{"compound": "tetragonal ordered Cd0.8Zn0.2S", "space_group": "#119", "method": "r2SCAN", "directional harmonic mean hole mass ⟨1/m_h*⟩⁻¹ [m_0]": 0.373}
{"compound": "monoclinic ordered Rb2PdSe1.5S0.5", "space_group": "#8", "method": "PBEsol", "theoretical band gap [eV]": 0.88}
{"compound": "CeRuAsO", "space_group": "P4/nmm", "method": "r2SCAN", "electronic density of states near the Fermi level (within about 0.2 eV) [states/eV per atom]": 0.596, "spin polarization near E_F [%]": 63.25, "maximum local spin moment [μ_B]": 0.770}
{"compound": "BaLaZn2Si2", "space_group": "P-3m1", "system": "+2% biaxial strain in the (0001) plane", "method": "SevenNet-l3i5 (machine-learned potential)", "lowest optical phonon frequency at Γ (imaginary shown as negative) [1/cm]": 54.71}
{"compound": "orthorhombic ZnPbHgSnS4", "space_group": "#25", "method": "PBEsol", "remark": "doubtful: the cell and its end members may not have kept one structure", "mixing enthalpy with respect to Pmm2 Pb2HgSnS4 and Pmm2 Zn2HgSnS4 [meV per atom]": 40.51}
{"compound": "monoclinic LiNaZnS2", "space_group": "#15", "method": "r2SCAN", "lowest optical phonon frequency at Γ (imaginary shown as negative) [1/cm]": 70.92, "average electronic part of the relative permittivity": 3.591, "long-wavelength refractive index n_∞ averaged over polarisation directions": 1.895}
{"compound": "cubic InPO4", "space_group": "#216", "method": "B3LYP", "lowest optical phonon frequency at Γ (imaginary shown as negative) [1/cm]": -113.9}
{"compound": "cubic Cs3SO4Cl", "space_group": "#215", "method": "MS2", "remark": "doubtful", "directional harmonic mean hole mass ⟨1/m_h*⟩⁻¹ [m_0]": 6.014}
{"compound": "orthorhombic Al2B3N4P", "space_group": "#44", "method": "PET-OMAD-S (machine-learned potential)", "θ_D from the mean sound velocity [K]": 1106}
{"compound": "hexagonal Ni6GeSi2", "space_group": "#174", "method": "PBEsol", "bulk modulus B_0 [GPa]": 207}
{"compound": "monoclinic Ti2Mo2C3", "space_group": "#12", "system": "on the lattice of Ti2Cr2C3", "method": "PBEsol+DMFT", "largest screened d-shell local moment in the paramagnetic phase [μ_B]": 0.071, "largest instantaneous d-shell magnetic moment [μ_B]": 1.710, "mass enhancement m*/m": 1.082}
{"compound": "CdGeO3", "space_group": "R-3c", "method": "r2SCAN", "calculated density [g/cc]": 7.458, "mean nearest-neighbour distance [angstrom]": 1.972, "lattice constant a [angstrom]": 5.274, "c-axis lattice parameter [angstrom]": 12.93, "mean bond length between the Cd site and its 3 nearest neighbours [angstrom]": 2.205, "experimental value": "CdGeO3 (diopside type, C2/c): density 5.7 g/cm³ (direct density measurement)"}
{"compound": "monoclinic TlIn4Br3I2", "space_group": "#12", "method": "PBEsol", "directional harmonic mean hole mass ⟨1/m_h*⟩⁻¹ [m_0]": 0.289, "modulus of rigidity (Hill average) [GPa]": 4.69, "E_Hill [GPa]": 12.84, "ω_max(Γ) of the simulation cell [1/cm]": 97.92, "mixing enthalpy with respect to C2/m Tl5Br3I2 and C2/m In5Br3I2 [meV per atom]": 0.964, "isotropic Poisson ratio (VRH)": 0.369}
{"compound": "PtSnSeS2", "space_group": "C2/m", "method": "r2SCAN+rVV10", "lattice constant a [angstrom]": 15.09, "length of lattice vector b [angstrom]": 3.640, "c-axis lattice parameter [angstrom]": 9.592, "calculated density [g/cc]": 6.173, "mean nearest-neighbour distance [angstrom]": 2.388, "∠(a, c) of the conventional cell [deg]": 111.1}
{"compound": "β-MoB", "space_group": "#63", "method": "LAK", "theoretical band gap [eV]": 0.00, "experimental value": "band gap 0 eV (β, metallic, no gap)"}
{"compound": "orthorhombic NbZr3Ga2", "space_group": "#42", "method": "MACE-MPA-0 (machine-learned potential)", "remark": "without LO-TO splitting", "top zone-centre optical mode [1/cm]": 180}
{"compound": "TiPdGe", "space_group": "P-62m", "system": "+1.2% biaxial strain in the (0001) plane", "method": "LDA", "theoretical band gap [eV]": 0.00}
{"compound": "InSb", "method": "r2SCAN", "mean atomic volume [Å³ per atom]": 35.2, "experimental value": "volume 33.85 Å³/atom (diffraction)"}
{"compound": "VMn2", "space_group": "I4/mmm", "method": "BEEF-vdW", "mean atomic volume [Å³ per atom]": 11.6}
{"compound": "tetragonal ScIn2Al", "space_group": "#123", "system": "on the lattice of YIn2Al", "method": "HSE12s", "lowest optical phonon frequency at Γ (imaginary shown as negative) [1/cm]": 73.87}
{"compound": "Al4GaNPAs3", "space_group": "Cm", "method": "r2SCAN", "remark": "doubtful", "directional harmonic mean hole mass ⟨1/m_h*⟩⁻¹ [m_0]": 0.443}
{"compound": "cubic Na3SbS4", "space_group": "#215", "method": "PET-OMAD-S (machine-learned potential)", "bulk modulus B_0 [GPa]": 23}
{"compound": "cubic Ti3AlC", "space_group": "#221", "system": "+1.5% uniaxial strain along [110]", "method": "SevenNet-l3i5 (machine-learned potential)", "strain energy E_s [meV per atom]": 1.737, "uniaxial tensile stress (negative in compression) [GPa]": 2.524}
{"compound": "orthorhombic ordered Ta1.5Nb2.5Au", "space_group": "#38", "system": "at 8 GPa", "method": "PBEsol", "electronic density of states near the Fermi level (within about 0.2 eV) [states/eV per atom]": 0.865}
{"compound": "rhombohedral Mg4RhPd2Au", "space_group": "#166", "method": "PET-MAD-S 1.6 (machine-learned potential)", "mean atomic volume [Å³ per atom]": 15.8}
{"compound": "Cd2HgZnTe4", "space_group": "P3m1", "system": "+4.5% shear strain between [0001] and [11-20]", "method": "HISS", "theoretical band gap [eV]": 1.31}
{"compound": "cubic MgRh2In", "space_group": "#225", "system": "on the lattice of MgNi2In", "method": "r2SCAN", "electronic density of states near the Fermi level (within about 0.2 eV) [states/eV per atom]": 0.285, "average Fermi velocity [10⁵ m/s]": 7.874, "Drude ħω_p (rms average over x, y and z) [eV]": 5.946, "direction-averaged resistivity scaling figure of merit (ρ_0λ) [10⁻¹⁶ Ω m²]": 11.96}
{"compound": "tetragonal CdZnGeSe4", "space_group": "#82", "system": "-1.2% uniaxial strain along [100]", "method": "PBEsol", "remark": "doubtful", "average electronic part of the relative permittivity": 8.672, "long-wavelength refractive index n_∞ averaged over polarisation directions": 2.945}
{"compound": "ZrNbSe4", "space_group": "P2/m", "method": "vdW-DF-cx", "mean atomic volume [Å³ per atom]": 22.8}
{"compound": "rhombohedral ordered Sb1.5P0.5As2Al", "space_group": "#160", "method": "PBEsol", "remark": "without LO-TO splitting", "top zone-centre optical mode [1/cm]": 374}
{"compound": "rhombohedral HgIn4As4S", "space_group": "#160", "method": "HSE12s", "theoretical band gap [eV]": 0.40}
{"compound": "K2Li2PtO4", "space_group": "C2/m", "system": "+1% uniaxial strain along [001], other dimensions held", "method": "r2SCAN", "strain energy E_s [meV per atom]": 0.481, "uniaxial tensile stress (negative in compression) [GPa]": 1.258}